Crystal; Space group; System; Method; Remark; Result; observed
CsIF6; R-3; -; vdW-DF3-opt2; -; enthalpy of formation -2.14 eV atom⁻¹; -
L12 Fe3Ge; -; -2% uniaxial strain along [111]; HSE06; -; average volume per atom 12.7 Å3/atom; unstrained Fe3Ge (P63/mmc): volume 12.21 Å³/atom (diffraction)
CsKFeGeTe4; I222; -; PET-OMat-S (machine-learned potential); -; "G_H 6.34 GPa; VRH-averaged elastic modulus E 16.75 GPa; Γ-point frequency of the computational cell's topmost phonon branch 247.2 cm⁻¹; energy relative to the composition-weighted average of K2FeGeTe4 and Cs2FeGeTe4 in their I-42m forms 9.316 meV per atom; Poisson's ratio (Hill) 0.322; v_L (polycrystal) 2.305 km s⁻¹"; -
FeB; Cmcm; +2.4% biaxial strain in the (001) plane; WC; -; calculated band gap 0.00 eV; unstrained FeB (Pnma): band gap 0 eV (a metal, no gap)
ScPdAu4; C2/m; -; PBEsol; -; average volume per atom 16.8 Å3/atom; -
In2GaAlAs4; I-42m; -; r2SCAN; -; "density 5.094 g cm⁻³; avg. NN distance r_NN 2.515 angstrom; unit cell dimension a 5.875 angstrom; lattice constant c 11.83 angstrom; mean bond length between the As site and its 4 nearest neighbours 2.551 angstrom"; -
SrMg2H6; P-31m; -2.25% biaxial strain in the (11-20) plane, other dimensions held; HISS; -; calculated band gap 4.44 eV; -
TaZrSi4; Cm; -; PBEsol; -; lowest zone-center optical phonon frequency (negative if imaginary) 54.22 cm⁻¹; -
RhGaS; Pmn21; -2% uniaxial strain along [010]; LAK; -; calculated direct band gap 0.897 eV; -
Au2ZnSiSe4; I-4; -; PBEsol; without LO-TO splitting; highest Γ-point phonon frequency 369 cm⁻¹; -
TiRh7; Fm-3m; +3% biaxial strain in the (001) plane, other dimensions held; HSE06; -; lowest zone-center optical phonon frequency (negative if imaginary) 103.1 cm⁻¹; -
Ti4ZrN4; I4/m; -4.5% biaxial strain in the (001) plane, other dimensions held; MACE-MPA-0 (machine-learned potential); -; lowest zone-center optical phonon frequency (negative if imaginary) 184.1 cm⁻¹; -
Y4Te3S4; C2/m; -; HSE06; -; calculated band gap 2.16 eV; -
In2TeSe; P-6m2; -; r2SCAN+D3(BJ); -; enthalpy of formation -0.54 eV atom⁻¹; -
Cd2MgS2Te; Imm2; -; r2SCAN; -; electron band mass 0.18 m₀; -
RbNiPF6; P3; -; r2SCAN; without LO-TO splitting; highest Γ-point phonon frequency 807 cm⁻¹; -
SbSO3F; P21/m; -; evGW@r2SCAN; -; calculated band gap 6.40 eV; -
Y2Pt3AuAl2; P3m1; -; r2SCAN; -; enthalpy of formation -1.17 eV atom⁻¹; -
HfTiO4; I41md; -; r2SCAN; -; lowest zone-center optical phonon frequency (negative if imaginary) 56.92 cm⁻¹; -
GaBr2I; C2/m; at 1 GPa; HSE06+D3; -; calculated band gap 3.81 eV; -
Y2O2S; C2/c; -; r2SCAN; -; static relative permittivity 23.4; Y2O2S (P-3m1): static permittivity 18 (approximate value)
Cs5H3F2; C2/m; +2.4% biaxial strain in the (001) plane; r2SCAN; -; average volume per atom 30.7 Å3/atom; -
Zr2VAl3; R-3m; +2.4% uniaxial strain along [0001], other dimensions held; PBEsol; -; lowest zone-center optical phonon frequency (negative if imaginary) 128.3 cm⁻¹; -
Mg2Ge2P3Sb; C2; -; r2SCAN; -; electron band mass 0.24 m₀; -